Computed values

compound  space group  measured  method  remark  result
Mg3Zn2Sn  P4/mmm  -  r2SCAN meta-GGA  -  calculated density 4.579 g/cm³; average nearest-neighbor distance 2.890 Å
pyrite-type PbO2  Pa-3  PbO2 (β, P42/mnm): density = 9.375 g/cm³ (single crystal)  DFT (PBEsol)  -  calculated density 10.22 g/cm³; average nearest-neighbor distance 2.195 Å; a-axis length 5.376 Å; closest interatomic contact involving lead 2.195 Å
La2SrSnO6  R-3  -  DFT (PBEsol)  -  calculated density 6.198 g/cm³; average nearest-neighbor distance 2.176 Å; a-axis length 6.107 Å; unit-cell edge length c 14.43 Å; average of the 6 shortest interatomic distances from the Sr site 2.451 Å
PtZnMoTa  Pmmm  -  r2SCAN meta-GGA  -  calculated density 14.46 g/cm³; average nearest-neighbor distance 2.687 Å; a-axis length 3.408 Å; cell length b 4.154 Å; unit-cell edge length c 4.358 Å; average of the 12 shortest interatomic distances from the Zn site 2.821 Å
AuAgMg₂Ba  I4mm  -  r2SCAN meta-GGA  -  calculated density 6.297 g/cm³; average nearest-neighbor distance 2.943 Å; a-axis length 4.500 Å; unit-cell edge length c 12.78 Å; average of the 5 shortest interatomic distances from the Au site 2.821 Å
Heusler GaNi₂Zr  Fm-3m  a = 6.103 Å (diffraction)  r2SCAN meta-GGA  -  calculated density 8.296 g/cm³; average nearest-neighbor distance 2.625 Å; a-axis length 6.063 Å; average of the 8 shortest interatomic distances from the Ni site 2.625 Å
La5Al  Cmmm  -  r2SCAN meta-GGA  -  calculated density 6.056 g/cm³; average nearest-neighbor distance 3.485 Å; a-axis length 4.996 Å; unit-cell edge length c 4.952 Å; average of the 12 shortest interatomic distances from the Al site 3.539 Å
TiTa₅C₃  P3m1  -  r2SCAN meta-GGA  -  calculated density 13.34 g/cm³; average nearest-neighbor distance 2.179 Å; a-axis length 3.098 Å; unit-cell edge length c 14.81 Å; average of the 3 shortest interatomic distances from the Ti site 2.155 Å
Cd3Mg2Te5  Imm2  -  r2SCAN meta-GGA  -  calculated density 4.906 g/cm³; average nearest-neighbor distance 2.814 Å; a-axis length 4.616 Å; cell length b 23.03 Å; unit-cell edge length c 6.519 Å; average of the 4 shortest interatomic distances from the Mg site 2.801 Å
V3Mo2Pd  P4/mmm  -  r2SCAN meta-GGA  -  calculated density 8.703 g/cm³; average nearest-neighbor distance 2.617 Å; a-axis length 3.079 Å; unit-cell edge length c 9.077 Å; average of the 14 shortest interatomic distances from the V site 2.828 Å
Ir₂MnTa  I-4m2  -  r2SCAN meta-GGA  not the ground state  calculated density 17.33 g/cm³; average nearest-neighbor distance 2.690 Å; a-axis length 3.805 Å; unit-cell edge length c 8.214 Å; average of the 12 shortest interatomic distances from the Mn site 2.763 Å
BeAg2GeTe4  I-42m  -  r2SCAN meta-GGA  -  calculated density 5.807 g/cm³; average nearest-neighbor distance 2.581 Å; a-axis length 5.940 Å; unit-cell edge length c 13.09 Å; average of the 4 shortest interatomic distances from the Ge site 2.653 Å